Task: estimate the DFT-PBEsol result for ThHg2 in P63/mmc (-2.4% biaxial strain in the (10-10) plane) (remark: without LO-TO splitting).
Answer: highest optical phonon frequency at Γ 137 1/cm

Task: estimate the DFT (LDA) result for an ultrathin sheet of BiSbTe3 (remark: without LO-TO splitting).
Answer: highest optical phonon frequency at Γ 178 1/cm

Task: estimate the DFT-PBE result for Co4GeSi3 in R3 (1.5 GPa) (remark: without LO-TO splitting).
Answer: highest optical phonon frequency at Γ 414 1/cm

Q: What does PBE+D3(BJ) give for SrSeS in Cc (remark: without LO-TO splitting)?
A: The highest optical phonon frequency at Γ is 318 1/cm.

Q: What does DFT (LDA) give for Ta3Mo in P4/mmm (-2.25% biaxial strain in the (001) plane) (remark: without LO-TO splitting)?
A: The highest optical phonon frequency at Γ is 216 1/cm.

Q: What does DFT-PBE give for TlIn2 in P6/mmm (constrained to the TlBi2 lattice) (remark: doubtful: differences from other cells or methods may come from unequal k-meshes, smearings or other settings; without LO-TO splitting)?
A: The highest optical phonon frequency at Γ is 70 1/cm.

In experiments on ZrGeO4 (I41/a), the highest zone-centre phonon is 802 cm⁻¹ (powder, Raman spectroscopy).
Q: What does DFT-PBE give for ZrGeO4 in Cmmm (remark: without LO-TO splitting)?
A: The highest optical phonon frequency at Γ is 757 1/cm.

Task: estimate the GFN1-xTB (tight binding) result for 1T-TiS2 (-1% (0001) biaxial strain) (remark: doubtful: it relaxed to a cell whose proportions differ from the given one's by over 8%; without LO-TO splitting).
Answer: highest optical phonon frequency at Γ 316 1/cm

Task: estimate the CHGNet 0.3.0 (machine-learned potential) result for KCdI3 in Pm-3m (2 GPa) (remark: without LO-TO splitting).
Answer: highest optical phonon frequency at Γ 119 1/cm

Q: What does DFT-PBEsol give for InGa2As3 in Imm2 (remark: without LO-TO splitting)?
A: The highest optical phonon frequency at Γ is 263 1/cm.

Experiment gives unstrained GaAs (F-43m) a highest zone-centre phonon of 269.1 cm⁻¹ (polycrystal, 295 K, micro-Raman).
Task: estimate the Tersoff (force field) result for zinc-blende GaAs in F-43m (+3% biaxial strain in the (001) plane, other dimensions held) (remark: without LO-TO splitting).
Answer: highest optical phonon frequency at Γ 324 1/cm

Q: What does WC give for GaAl2As3 in P3m1 (remark: without LO-TO splitting)?
A: The highest optical phonon frequency at Γ is 371 1/cm.

Q: What does WC give for SrCaPBr in P4/mmm (remark: without LO-TO splitting)?
A: The highest optical phonon frequency at Γ is 213 1/cm.

Task: estimate the DFT-PBE result for AlNbO4 in P-4m2 (20 GPa) (remark: without LO-TO splitting).
Answer: highest optical phonon frequency at Γ 791 1/cm

Experiment gives unstrained Bi (rhombohedral (A7), R-3m) a highest zone-centre phonon of 98 cm⁻¹ (Raman).
Task: estimate the vdW-DF result for rhombohedral Bi in R-3m (-0.5% biaxial strain in the (0001) plane) (remark: without LO-TO splitting).
Answer: highest optical phonon frequency at Γ 113 1/cm

In experiments on PbTiO3 (tetragonal, P4mm), the highest zone-centre phonon is 794 cm⁻¹ (single crystal, A1(LO3) mode, Raman).
Task: estimate the DFT-PBE result for cubic PbTiO3 in Pm-3m (remark: without LO-TO splitting).
Answer: highest optical phonon frequency at Γ 462 1/cm